According to r²SCAN+SOC, B2PSb (R3m, No. 160) has an atomic volume of 15 Å3/atom.

At the r²SCANh level, Sn2Cd3SSe4 (Imm2, No. 44) shows an atomic volume of 32 Å3/atom.

According to PET-OMat-S (machine-learned potential), Ni2Co3Pd (P-6m2, No. 187) ((11-20) biaxial strain, ε = -0.5%) has an atomic volume of 12 Å3/atom.

At the LDA level, MgPbSe2 (P-3m1, No. 164) shows an atomic volume of 24 Å3/atom.

According to HSE06, CoCu5 (P4/mmm, No. 123) has an atomic volume of 12 Å3/atom.

According to r²SCAN+rVV10, Cu2HgTiS4 (I-42m, No. 121) has an atomic volume of 20 Å3/atom.

According to r²SCAN+D3(BJ)-ATM, CsRb2MgI5 (Immm, No. 71) has an atomic volume of 46 Å3/atom.

According to MACE-MPA-0 (machine-learned potential), AgTlTe (Pnma, No. 62) has an atomic volume of 29 Å3/atom. When it is measured, the volume is 27.44 Å³/atom (diffraction).

At the HSE06 level, Mg4Al (Immm, No. 71) shows an atomic volume of 21 Å3/atom.

According to PBEsol, BaMoBiO6 (P312, No. 149) has an atomic volume of 16 Å3/atom.

At the PBEsol level, Al2Se3 (Cc, No. 9) ((001) biaxial strain, ε = +1%) shows an atomic volume of 25 Å3/atom. When unstrained Al2Se3 (Cc) is measured, the volume is 24.63 Å³/atom (diffraction).

At the PBEsol level, Ag3Au2Zn (P4/mmm) shows an atomic volume of 16 Å3/atom.

At the r2SCAN level, V4SiS8 (F-43m) (remark: doubtful) shows an atomic volume of 17 Å3/atom.

According to PBEsol+U, K2NiF4-type Ca2SiO4 (I4/mmm) has an atomic volume of 11 Å3/atom. In the lab, Ca2SiO4 (P21/c) shows a volume of 14.02 Å³/atom (298 K, diffraction).

At the PBEsol level, FeNi5 (P-62m, No. 189) shows an atomic volume of 11 Å3/atom.

At the r2SCAN level, Bi2Sn3P6 (R3m, No. 160) shows an atomic volume of 23 Å3/atom.

According to PBEsol, Ti2Mo2C3 (C2/m) (+2.25% biaxial strain in the (001) plane) has an atomic volume of 11 Å3/atom.

At the PBEsol level, Y2InAlS6 (R3) shows an atomic volume of 22 Å3/atom.

At the HSE06 level, CaAlGeH (P3m1) shows an atomic volume of 18 Å3/atom.

According to LDA, hexagonal NbB2 has an atomic volume of 9 Å3/atom.

According to vdW-DF-cx, PtSi (C2/m, No. 12) has an atomic volume of 16 Å3/atom. When PtSi (Pnma) is measured, the volume is 14.79 Å³/atom (diffraction).

At the HSE06 level, hexagonal perovskite CsVCl3 (remark: not the ground state) shows an atomic volume of 29 Å3/atom. In experiments on it, the volume is 26.79 Å³/atom (diffraction).

At the PET-OMAD-S (machine-learned potential) level, Ba2Cu2STeSe (Cm, No. 8) shows an atomic volume of 25 Å3/atom.

At the GAM level, Cd2Sn2AsSb3 (C2) (+3% uniaxial strain along [100]) shows an atomic volume of 37 Å3/atom.

At the HISS+SOC level, VPd2Au (P4/mmm) (+0.75% uniaxial strain along [100]) shows an atomic volume of 15 Å3/atom.

At the HSE06 level, Ca2PtIn (P4/mmm, No. 123) (remark: doubtful: it relaxed to a cell whose proportions differ from the given one's by over 8%) shows an atomic volume of 25 Å3/atom.

At the LDA level, BeHg3Te4 (I-42m) shows an atomic volume of 30 Å3/atom.

At the r²SCAN+D4 level, In7PSb6 (I-4m2, No. 119) shows an atomic volume of 33 Å3/atom.

At the WC level, Pt2CuGa (Pmmm, No. 47) shows an atomic volume of 14 Å3/atom.

At the r2SCAN level, LaIr2B2C (I4/mmm, No. 139) shows an atomic volume of 13 Å3/atom.

According to PBEsol, La2Pd2Sn (Immm) has an atomic volume of 24 Å3/atom.

At the EAM (force field) level, ZrTi3Ag2Cu2 (I4mm, No. 107) (remark: doubtful: it relaxed to a cell whose proportions differ from the given one's by over 8%) shows an atomic volume of 17 Å3/atom.